First-principles data

Compound & Symmetry & Theory & Result & observed \\
\hline
magnesium indium sulfide (Mg$_2$In$_2$S$_5$) & P-3m1, No. 164 & optB86b-vdW & net spin moment 0.0 Bohr magnetons per atom & - \\
InTe & R-3m & GGA-PBE & formation energy from the elements -0.2 eV/atom & InTe (I4/mcm): formation enthalpy -71.2 kJ/mol (298.15 K, direct synthesis in a calorimetric bomb) \\